Task: estimate the r²SCAN result for LaY₅W₄Sb₂O₂₄ (space group #3).
Answer: shear modulus of elasticity 58 GPa and Young's modulus 151 GPa

Q: What does r²SCAN give for the (1 0 2) facet of Ag₂CuSbS₄ (space group #121)?
A: The γ_surf is 0.3 J/m^2.

Q: What does DD-r2SCANH with spin-orbit coupling give for LuHf2ZrN5 (space group Cmc21)?
A: The calculated energy band gap is 1.2 eV.

Task: estimate the r²SCAN result for LaAlSi (space group #109).
Answer: K0 82 GPa

Task: estimate the r2SCAN+rVV10 result for the (1 1 1̄) facet of PdPtF₈ (space group #5) (remark: may be polar).
Answer: γ_surf 0.7 J/m^2

Q: What does r²SCAN give for full-Heusler Co₂MnGe?
A: The K0 is 213 GPa.

Task: estimate the r²SCAN result for LiHf₃NiPd₂AlSn₂ (space group #44).
Answer: calculated density 9.84 g/cm³, signed distance to the hull of all other phases (positive above) 17 meV/atom and cohesive energy of the solid 5.04 eV atom⁻¹

Task: estimate the r²SCAN result for the (1 0 1) facet of PbGe₇O₁₆ (space group #3) (remark: may be polar).
Answer: γ_surf 0.9 J/m^2

Q: What does HSE06 give for Cd₂(CO₃)F₂ (space group #60)?
A: The E_f is -1.7 eV atom⁻¹.

Q: What does r2SCAN+rVV10 give for the (101) surface of BiPO4 (space group P21/m)?
A: The γ_surf is 0.7 J/m^2.

Task: estimate the r²SCAN result for the (0 1 1) facet of TaFeCo (space group #74).
Answer: γ_surf 2.8 J/m^2

Q: What does r²SCAN give for the (101) surface of Hf2V2Si3 (space group P21/c)?
A: The γ_surf is 2.4 J/m^2.

In experiments on SiO2 (amorphous, fused silica), the band gap is 9.0 eV (298 K).
Task: estimate the HSE06 result for pure-silica chabazite (SiO₂).
Answer: calculated energy band gap 7.5 eV

Q: What does G0W0 with spin-orbit coupling give for Cs₂KGaSb₂ (space group #72)?
A: The calculated energy band gap is 1.6 eV.

Task: estimate the r2SCAN+U result for Li₂MnSnO₄ (space group #91).
Answer: calculated density 5.02 g/cm³ and signed distance to the hull of all other phases (positive above) 28 meV/atom

Task: estimate the r²SCAN result for RuTaO₄ (space group #65) (remark: the magnetic order is undecided).
Answer: net magnetic moment μ 0.2 μ_B/atom

Q: What does r²SCAN give for interstitial helium in ScZrRhAg (space group #129) (remark: in a cell of 16 atoms)?
A: The binding energy of a single interstitial He atom is -1.89 eV and the lattice volume expansion due to a single helium interstitial is 13.8 Å³.

Q: What does r²SCAN give for Mn7Ni2Ga7 (space group Pmm2)?
A: The E_f is -0.2 eV atom⁻¹.

Task: estimate the G0W0@HSE06 (with r2SCAN's spin-orbit coupling added) result for BaAgPoF (space group #129) (start: HSE06).
Answer: min. Eg^dir (G0W0+SOC, HSE06 start) 1.53 eV and excess of the smallest direct quasiparticle bandgap over the fundamental one in one-shot GW from HSE06, with spin–orbit interaction 0.00 eV

Q: What does HSE06 give for HfGeO₄ (space group #5)?
A: The calculated energy band gap is 4.9 eV.

Task: estimate the r2SCAN+rVV10 result for ZnTi2O2(AsO4)2 (space group P21/c).
Answer: energy of the next band above the CBM at the same k-point, relative to the CBM 0.25 eV, smallest energy separation to the next band among states near the valence band maximum 0.00 eV, mh* along the lightest direction 2.14 m0, largest principal effective mass of holes 8.96 m0, magnitude of the exchange splitting of the valence band edge 0.00 eV and splitting between the top two valence bands at the VBM 0.23 eV

Q: What does r²SCAN give for Ac₄Al₃CrO₁₂ (space group #229)?
A: The calculated density is 8.75 g/cm³, the signed distance to the hull of all other phases (positive above) is 1 meV/atom and the cohesive energy of the solid is 6.62 eV atom⁻¹.

Task: estimate the r2SCAN+rVV10 result for Cd4TeSe3 (space group Pmm2).
Answer: calculated density 5.66 g/cm³, signed distance to the hull of all other phases (positive above) 8 meV/atom and cohesive energy of the solid 2.66 eV atom⁻¹

Q: What does r2SCAN+rVV10 give for LiCdAlF₆ (space group #188)?
A: The E_f is -3.3 eV atom⁻¹.

Q: What does HSE06 give for BeZnAsI (space group #33)?
A: The calculated energy band gap is 3.0 eV.

Q: What does r2SCAN+rVV10 give for the (1 0 1) facet of chalcopyrite BeSiSb₂?
A: The γ_surf is 0.9 J/m^2.

Q: What does evGW0 from r2SCAN give for Li2SbAsO6 (space group R3)?
A: The smallest direct gap from eigenvalue self-consistent GW0 is 6.73 eV.

Task: estimate the r²SCAN result for the (0001) facet of ScZr₂Ni₂ (space group #148) (treated as non-magnetic).
Answer: WF 3.6 eV

Q: What does r2SCAN+rVV10 give for Ba₅Ag₆C₃₂ (space group #12)?
A: The calculated density is 4.58 g/cm³, the signed distance to the hull of all other phases (positive above) is 25 meV/atom, the cohesive energy of the solid is 6.54 eV atom⁻¹ and the electronic density of states at the Fermi level N(EF) is 0.19 per eV per atom.

Task: estimate the GGA-PBEsol result for RbPbCl3 (space group Pnma).
Answer: K0 22 GPa

In experiments on BiO2 (C2/c), the volume is 13.98 Å³/atom (diffraction).
Q: What does r2SCAN+rVV10 give for BiO₂ (space group #15)?
A: The V/N is 14 Å3/atom.

Q: What does r2SCAN, against HSE06's band edges give for interstitial H in MgZnTe2 (space group I-42d)?
A: The donor level below the CBM is 1.50 eV, the acceptor charge transition level referenced to the VBM is 1.22 eV, the distance of the deepest charge transition level from the closer band edge is 1.22 eV and the H⁺ interstitial formation energy at the valence band edge is 0.83 eV.